HSE12s gives Pt4Sn intermetallic (space group I4/m, tetragonal) a calculated bandgap energy of 0.0 eV. HSEsol+SOC predicts that ordered LaGe0.5Si0.5 (space group Pmc21, orthorhombic) has a calculated bandgap energy of 0.0 eV. HSE06 predicts that CuIn intermetallic (space group P-1, triclinic) (constrained to the AuIn lattice) has a calculated bandgap energy of 0.0 eV. PBEsol gives TaRe (space group Pm-3m) a calculated bandgap energy of 0.0 eV. LDA predicts that MgS (magnesium sulphide) (space group P63mc, hexagonal) (P63mc symmetry prior to optimization) has a calculated bandgap energy of 3.4 eV. PBEsol predicts that La3Tl2Ga intermetallic (space group P-3m1, trigonal) has a calculated bandgap energy of 0.0 eV. In the lab, unstrained Co2MnSi (full-Heusler, Fm-3m) shows a band gap of 0 eV (metallic, no gap). HSE06 gives Heusler Co2MnSi (-0.5% isotropic strain within the (001) plane) a calculated bandgap energy of 0.0 eV. r2SCAN0 gives Cd3Hg2Zn3S8 (cadmium mercury zinc sulfide) (space group P3m1, trigonal) (-2% isotropic strain within the (0001) plane) a calculated bandgap energy of 2.5 eV. PBEsol+SOC gives TaK2SCl5 (space group I4mm, tetragonal) a calculated bandgap energy of 2.0 eV. DD-RSH-CAM gives InSiS3 (space group P-31m) a calculated bandgap energy of 2.6 eV. Experiment gives unstrained SnS2 (P-3m1) a band gap of 2.34 eV (indirect absorption edge at 5-300 K). HISS gives SnS2 (tin(IV) sulfide) (space group Fd-3m, cubic) (shear strain of +3.6% between the [001] and [110] directions) a calculated bandgap energy of 2.3 eV. HSE06 predicts that La2PtS (lanthanum platinum sulfide) (space group R-3m, rhombohedral) has a calculated bandgap energy of 0.0 eV. GW (G₀W₀@HSE06) predicts that Al4GaP2As3 (space group R3m, rhombohedral) has a calculated bandgap energy of 2.1 eV. In the lab, unstrained LiTaO3 (R3c) shows a band gap of 4.7 eV. TASK predicts that LiNbO3-type lithium tantalate (-1.6% isotropic strain within the (10-10) plane) has a calculated bandgap energy of 5.0 eV. rVV10 gives Pd2Zn3 intermetallic (space group P-3m1, trigonal) a calculated bandgap energy of 0.0 eV. r2SCAN+D3(BJ) gives Al3ScO6 (aluminum scandium oxide) (space group R-3, rhombohedral) a calculated bandgap energy of 5.3 eV.